Calculated properties

* Pt: DFT (PBEsol) electron-phonon coupling strength λ 0.529, electronic mean free path ℓ at 300 K 5.950 nm; vs experiment: electron–phonon coupling constant = 0.6 (empirical, from tunnelling, Tc and specific heat)
* VW (P21/m): r2SCAN meta-GGA electron-phonon coupling strength λ 0.457, electronic mean free path ℓ at 300 K 7.825 nm
* Ga2NP (P3m1), (10-10) in-plane biaxial strain of +2.4%, no out-of-plane cell relaxation: r2SCAN meta-GGA (remark: doubtful) electron-phonon coupling strength λ 0.134, electronic mean free path ℓ at 300 K 31.64 nm
* TiGeSi (C2/c): r2SCAN meta-GGA electron-phonon coupling strength λ 0.320, electronic mean free path ℓ at 300 K 10.90 nm
* ZrTiB4 (Immm): r2SCAN meta-GGA electron-phonon coupling strength λ 0.119, electronic mean free path ℓ at 300 K 39.21 nm
* WNbSiN (Pmm2): r2SCAN meta-GGA electron-phonon coupling strength λ 0.653, electronic mean free path ℓ at 300 K 5.949 nm
* Ta2MoSi6 (C222): r2SCAN meta-GGA electron-phonon coupling strength λ 0.311, electronic mean free path ℓ at 300 K 8.162 nm
* Ti2Pd3 (C2/m): r2SCAN meta-GGA electron-phonon coupling strength λ 0.717, electronic mean free path ℓ at 300 K 2.177 nm
* Y3Al (Pm-3m): r2SCAN meta-GGA electron-phonon coupling strength λ 0.794, electronic mean free path ℓ at 300 K 2.357 nm
* ScAu4In (Cmmm): r2SCAN meta-GGA electron-phonon coupling strength λ 0.320, electronic mean free path ℓ at 300 K 10.18 nm
* TiMo2Cu (F-43m): DFT (PBEsol) (remark: doubtful) electron-phonon coupling strength λ 1.197, electronic mean free path ℓ at 300 K 1.407 nm
* Cu2Au (Immm): r2SCAN meta-GGA electron-phonon coupling strength λ 0.156, electronic mean free path ℓ at 300 K 32.75 nm
* orthorhombic RuB2, (010)-plane biaxial strain: +1%: r2SCAN meta-GGA electron-phonon coupling strength λ 0.419, electronic mean free path ℓ at 300 K 7.792 nm; vs experiment: unstrained RuB2 (Pmmn): electron–phonon coupling constant = 0.37 (polycrystal, by McMillan's formula, McMillan formula)
* MgYScAl (F-43m): r2SCAN meta-GGA electron-phonon coupling strength λ 0.209, electronic mean free path ℓ at 300 K 7.379 nm
* RuRhAl2 (Fm-3m), cell parameters taken from RuNiAl2: DFT (PBEsol) electron-phonon coupling strength λ 0.106, electronic mean free path ℓ at 300 K 45.16 nm
* TiTaN2 (Pmmn), cell parameters taken from TiMoN2: r2SCAN meta-GGA electron-phonon coupling strength λ 0.429, electronic mean free path ℓ at 300 K 5.824 nm